PBEsol run on Cu5ZnO8 in No. 216, neutral O interstitial (O_i), simulation box of 28 atoms finished: mean density of states in a window of roughly ±0.4 eV centred on EF = 0.690 states/eV per atom, spin polarization around the Fermi energy = 13.21 %, net spin magnetization integrated over the cell = 7.757 μB, largest single-site spin moment (m_max) = 0.728 μB
HSE06 run on AgAuSn in No. 216, (110) surface plane, 11.3-Å-thick slab (remark: doubtful: it includes the strain energy of another functional's geometry) finished: E_surf = 0.73 J/m^2
r²SCAN run on Ca2PtAl3 in No. 194, neutral Ca vacancy (V_Ca), simulation box of 36 atoms finished: average outward breathing displacement of the defect's nearest neighbours = -0.030 Å, largest atomic shift in the host crystal = 0.184 Å
BEEF-vdW run on Hf2ZrN in Pnna, (110) surface, 9.4 Å film finished: mean density of states in a window of roughly ±0.2 eV centred on EF = 0.851 states/eV per atom
PET-MAD-S 1.6 (machine-learned potential) run on Y5ScAl4 in No. 123 finished: formation energy from the elements = -0.35 eV/atom
PBEsol run on In5Al3P7As in R3m, Si substituting for P (site 6 of 7), 1 in 28 finished: substitutional energy = 1.51 eV
r²SCAN run on Zr6FeSb2 in No. 189 finished: cell parameter a = 7.816 Å, lattice constant c = 3.614 Å; vs observed: a = 7.752, c = 3.663 Å (polycrystal, powder XRD)
PBE0 run on MgZn2SSe2 in I-4m2, Sb substituting for Se, 1 in 10 finished: calculated widest band gap in the vicinity of the Fermi level = 1.957 eV, calculated gap between the highest occupied and lowest unoccupied levels = 1.957 eV, net spin magnetization integrated over the cell = 1 μB, largest single-site spin moment (m_max) = 0.306 μB
HSE06 run on ordered In0.4Ga0.6Sb in No. 119 finished: cell parameter a = 4.456 Å, lattice constant c = 31.56 Å, mass density = 5.553 g/cm^3, mean nearest-neighbor separation = 2.717 Å, smallest interatomic separation = 2.680 Å
HSE06 run on HfTa2Nb2C5 in No. 12, (100) surface plane, 10.6-Å-thick slab finished: mean density of states in a window of roughly ±0.2 eV centred on EF = 0.273 states/eV per atom
r²SCAN+SOC run on TaNbGe in Pnma, In substituting for Ge, 1 in 8 finished: mean density of states in a window of roughly ±0.4 eV centred on EF = 0.345 states/eV per atom
PBEsol run on Ni4AuAl3 in No. 123, substitutional In on the Al site (In_Al) (site 1 of 3), on 1 of 12 sublattice sites finished: mean density of states in a window of roughly ±0.4 eV centred on EF = 0.487 states/eV per atom
HSE06 run on Zr3CoSi3 in No. 12 finished: mean density of states in a window of roughly ±0.4 eV centred on EF = 0.375 states/eV per atom
PBEsol run on Ca3Au4Zn7 in No. 2, neutral Zn on the Au site (Zn_Au) (5-fold site), simulation box of 28 atoms finished: mean density of states in a window of roughly ±0.4 eV centred on EF = 0.412 states/eV per atom
PBEsol run on Co2PtNi3Al6, (100)-oriented film, approximately 12 Å in thickness, {102}-oriented with respect to the parent tetragonal axes finished: calculated bandgap = 0.00 eV
HSE06 run on Rh2ZnGe in No. 225, (110) surface plane, 8.4-Å-thick slab finished: mean density of states in a window of roughly ±0.2 eV centred on EF = 0.319 states/eV per atom
r²SCAN+rVV10 run on Ge2ZrF8 in No. 12, two-dimensional (2D) nanosheet, 1-layer (remark: doubtful) finished: hole effective mass mh* harmonically averaged over directions = 1.699 m0
r²SCAN run on Zr6IrTe2 in P31m, Hf substituting for Zr (14-fold site), 1 in 18 finished: cell parameter a = 7.816 Å, lattice constant c = 3.699 Å, average bond length at the dopant site (2 nearest neighbors) = 2.653 Å, lattice volume change on a per-atom basis = -0.223 %
N12 run on WMo2S6 in No. 8, neutral S vacancy (V_S) (site 2 of 4), simulation box of 36 atoms finished: calculated widest band gap in the vicinity of the Fermi level = 0.475 eV, calculated gap between the highest occupied and lowest unoccupied levels = 0.475 eV
MS1 run on CuAgB2Se4 in No. 82 finished: formation energy from the elements = -0.06 eV/atom
HSE06 run on Cu2GaAlO4 in No. 51 finished: calculated widest band gap in the vicinity of the Fermi level = 2.995 eV, calculated gap between the highest occupied and lowest unoccupied levels = 2.995 eV; vs observed: CuAl0.5Ga0.5O2 (alloy, R-3m): band gap = 2.84 eV (optical absorption)
r²SCAN+rVV10 run on Sc3Ru2Cu in No. 123, (110) surface plane, 9.1-Å-thick slab finished: E_surf = 2.11 J/m^2
HSE06 run on sodium niobate (phase Q), neutral O vacancy (V_O) (site 2 of 4), simulation box of 40 atoms finished: calculated gap between the highest occupied and lowest unoccupied levels = 0.000 eV, largest single-site spin moment (m_max) = 0.000 μB
PBEsol run on MgCo5Ga4 in No. 123, (110) surface plane, 6.1-Å-thick slab finished: net spin moment = 0.21 Bohr magnetons per atom
AM05 run on W2TiVO8 in No. 44 finished: calculated bandgap = 0.00 eV
HSE06 run on TaW2MoAs6 in No. 8, neutral W on the As site (W_As) (next to 1 Mo and 3 W), 30-atom cell, μi = μi(pure element) (remark: doubtful: it includes the strain energy of another functional's geometry) finished: E_form = 3.30 eV
rVV10 run on LaHCl2 in No. 160 finished: minimum optical phonon frequency ω_min at the Γ point (imaginary modes negative) = 146.4 cm-1
RPA@r²SCAN run on Hf2Ti2Ni4Si3Ge in No. 8 finished: formation energy from the elements = -0.71 eV/atom
r²SCAN run on Mg2CdAg3Cu2 in No. 21 finished: mean interatomic distance between cadmium and its 12 nearest neighbouring atoms = 2.861 Å
r²SCAN run on NiNbGe2 in No. 129 finished: net spin moment = 0.14 Bohr magnetons per atom
vdW-DF2 run on In2GaN3 in Cc, neutral Li interstitial, 36-atom cell, from the pure elements (remark: doubtful: it includes the strain energy of another functional's geometry) finished: E_form = 1.28 eV
LDA run on YSc2CBi in No. 10, substitutional Sb on the Bi site (Sb_Bi), on 1 of 6 sublattice sites finished: mean density of states in a window of roughly ±0.4 eV centred on EF = 0.771 states/eV per atom